Simulation summary

orthorhombic NbZr2CN2 [Imm2]; HSE; volume 11.7 Å³/atom
orthorhombic HfSn2GeO8 [Cmm2]; GAM; calculated band gap 2.04 eV
orthorhombic Mn5Pt [Cmmm]; GGA-PBEsol (remark: doubtful); volume 11.8 Å³/atom
InAl2P3 [Imm2], at 2 GPa; r²SCAN; lowest optical phonon at the zone centre (negative if imaginary) 94.35 cm⁻¹; mean lattice thermal conductivity at 300 K 35.09 W/(m K); mean lattice thermal conductivity at 300 K with a single isotope of each element 35.17 W/(m K)
Fe2Co3Sn [P-3m1]; GGA-PBEsol; transverse speed of sound in a polycrystal 2.751 km/s; elastic Debye temperature 398.2 K
tetragonal Ta3Ru [P4/mmm]; r²SCAN (remark: without LO-TO splitting); highest zone-center phonon frequency 201 cm-1
rhombohedral HgSnAsSb [R3m]; HISS+SOC; calculated band gap 0.00 eV
tetragonal LiBaAlBi2 [I-4m2]; mTASK; mean electron effective mass 0.25 m_e
tetragonal TaRuCu2 [I4/mmm]; PBEsol+SOC; calculated band gap 0.00 eV
cubic In3GaSb4 [P-43m]; PET-MAD-S 1.6 (machine-learned potential); Vickers hardness (empirical estimate) 3.315 GPa; longitudinal speed of sound in a polycrystal 3.610 km/s; transverse speed of sound in a polycrystal 1.980 km/s; elastic Debye temperature 204.1 K
tetragonal BaMn2NAs [I4mm]; optB86b-vdW+SOC; net magnetic moment 0.52 μB/atom
L11 PdPt [R-3m]; GGA-PBEsol; resistivity times mean free path, ρλ (in the basal plane) 4.046 10⁻¹⁶ Ω m²; resistivity times mean free path, ρλ (along c) 4.432 10⁻¹⁶ Ω m²
rhombohedral Ta2VMo2 [R-3m]; PET-MAD-S 1.6 (machine-learned potential); volume 16.2 Å³/atom
MgAl2Se4 [I-4]; r²SCAN+D3(BJ); static dielectric constant 7.4
LaPdIn2Si [Imm2]; GGA-PBEsol; elastic Debye temperature 267.8 K
half-Heusler LuNiSb [F-43m]; GGA-PBEsol; Poisson's ratio (Hill average) 0.240; longitudinal speed of sound in a polycrystal 4.450 km/s; transverse speed of sound in a polycrystal 2.603 km/s; elastic Debye temperature 318.2 K; vs expt.: longitudinal speed of sound = 4.5 km/s (polycrystal, 295 K, ultrasonic pulse measurement), transverse speed of sound = 2.585 km/s (polycrystal, 295 K, ultrasonic pulse measurement)
tetragonal Sc6InN7 [I4/mmm]; HSE; volume 11.5 Å³/atom
rhombohedral Cd2ScBiO6 [R3]; MACE-MPA-0 (machine-learned potential); lowest optical phonon at the zone centre (negative if imaginary) 84.73 cm⁻¹
rhombohedral Cd6ZnSe7 [R3m]; HSE; calculated band gap 1.52 eV
orthorhombic TiNiGe [Pnma], under biaxial strain of -1.5% in the (001) plane; r²SCAN+rVV10; energy relative to the unstrained cell 6.027 meV/atom; mean in-plane stress, positive in tension -4.869 GPa
tetragonal CaMgPt2Al [I-4m2]; HSE; density of states within about 0.2 eV of the Fermi level 0.328 states/eV per atom
monoclinic Co3Ni5 [P2/m]; HSE (remark: doubtful: the cell isn't fully relaxed); formation energy -0.11 eV/atom
rhombohedral Cu3TaS3Te [R3m]; DFT-LDA; calculated smallest direct gap 2.067 eV
orthorhombic WRuIr2 [Amm2]; r²SCAN; lattice constant a 4.375 Å; lattice constant b 5.500 Å; lattice constant c 9.493 Å; density 19.46 g/cm³; mean distance to the nearest neighbour 2.696 Å
trigonal InAlN2 [P3m1]; PET-MAD-S 1.6 (machine-learned potential); volume 12.9 Å³/atom
LiLu2RuO6 [P21/c], -2.4% uniaxial strain along [010]; GGA-PBEsol; lowest optical phonon at the zone centre (negative if imaginary) 55.18 cm⁻¹
Cs2La2SSe3 [P3m1]; BLYP; calculated band gap 2.35 eV
orthorhombic SrCaCd2 [Amm2]; r²SCAN; volume 32.7 Å³/atom
tetragonal GaAlP2 [P-4m2], under biaxial strain of +1% in the (001) plane; TPSS; energy relative to the unstrained cell 1.564 meV/atom; mean in-plane stress, positive in tension 1.263 GPa
trigonal SnBi4S7 [P-3m1], +2.4% strain along the [11-20] axis, no transverse cell relaxation; rVV10; lowest optical phonon at the zone centre (negative if imaginary) 13.43 cm⁻¹
CuGa3P2Se2 [P-4m2]; DFT-LDA; formation energy -0.42 eV/atom
trigonal HfMoS3Te [P3m1]; rVV10; volume 22.2 Å³/atom